{"compound": "Sn3SiGe4", "space_group": "P3m1, trigonal", "system": "neutral v_Ge defect (site 2 of 4), pure-element reservoirs, 32-atom supercell", "method": "DFT (LDA)", "remark": "doubtful: it includes the strain energy of another functional's geometry", "E_form [eV]": 1.88}
{"compound": "BaH2", "space_group": "Pnma", "method": "DFT-r2SCAN", "cell volume per atom [A^3/atom]": 18.5, "expt.": "volume = 18.54 Å³/atom (diffraction)"}
{"compound": "Al3In", "space_group": "R-3m", "system": "neutral H interstitial, under -1.5% of biaxial strain in the (111) plane, 36-atom cell, In-rich", "method": "MACE-MPA-0 (machine-learned potential)", "E_form [eV]": 0.39}
{"compound": "ZrNbCN", "space_group": "P4/mmm", "system": "P substituting for C, under +3.6% of biaxial strain in the (001) plane (on the ordered crystal's own axes), 1 in 8", "method": "WC", "DOS within ~0.4 eV of EF [states/eV per atom]": 0.371}
{"compound": "Y3NbO7", "space_group": "Cmcm", "method": "PBE0@PBE", "calculated band-gap energy [eV]": 5.50}
{"compound": "SnSi5C6", "space_group": "P31m, trigonal", "system": "(10-10) surface, t_film = 14.3 Å", "method": "DFT-PBE", "calculated band-gap energy [eV]": 1.75}
{"compound": "rock salt sodium fluoride", "space_group": "Fm-3m, cubic", "system": "(001) surface, t_film = 4.7 Å", "method": "PW91", "electron affinity χ [eV]": 1.34}
{"compound": "Zn3SO2", "space_group": "Cmc2_1, orthorhombic", "method": "HSE06@PBE", "calculated minimum direct band gap [eV]": 2.839}